rhombohedral BaFe2TiO6 (R3) was studied in rigid-ion Morse (force field), where its average volume per atom equals 12 A^3/atom.
Within PBE, tetragonal CrTeMo2O12 (I4mm) (on the lattice of WTeMo2O12) (remark: doubtful) is found to have a mean nearest-neighbour (NN) spacing of 1.814 angstrom and an average Cr-site bond length (6 nearest neighbors) of 1.869 angstrom.
trigonal ordered HgS0.5Se0.5 (P3m1) (-2.4% biaxial strain in the (0001) plane) was studied in Stillinger-Weber (force field), where its energy relative to the unstrained structure equals 9.726 meV atom⁻¹ and its direction-averaged in-plane stress σip (positive for tension) equals -2.486 GPa.
Within MACE-MPA-0 (machine-learned potential), Ta4Co7Ge6 (Im-3m) is found to have an average volume per atom of 13 A^3/atom.
ferroelectric LiNbO3 (+2.4% biaxial strain in the (10-10) plane) was studied in HSE06@PBE, where its calculated direct gap Eg,dir equals 5.305 eV. As measured, unstrained LiNbO3 (R3c) has a smallest direct gap of 3.8 eV (single crystal, optical absorption).
Within PBEsol, LaNiAl2 (Cmmm) is found to have an average volume per atom of 20 A^3/atom.
wurtzite LiI was studied in r2SCAN (remark: without LO-TO splitting), where its highest phonon wavenumber at q = 0 (without LO–TO splitting) equals 305 cm^-1. Experiment gives LiI (Fm-3m) a highest zone-centre phonon of 144 cm⁻¹ (film, far-infrared transmission).
monoclinic ordered Sn0.5Si0.5O2 (C2) (at 4 GPa) was studied in PBEsol (remark: doubtful), where its directional harmonic mean hole mass ⟨1/mh*⟩⁻¹ equals 5.949 m₀.